Simulation summary

r²SCAN gives Cu3TaSe2S2 (Cmm2) a shear modulus of 26 GPa and a Young's modulus of 64 GPa.

HSE predicts that LaLu(PO4)2 (I-4m2) has a net magnetic moment of 0.0 μB per atom.

r²SCAN gives Li2ZnSnS4 (Pmn21) an electronic permittivity by r2SCAN of 4.63.

r²SCAN predicts that Cu3N (Pm-3m) has a bulk modulus of 129 GPa. In experiments on it, the bulk modulus is 114 GPa (powder, synchrotron X-ray diffraction in a diamond anvil cell).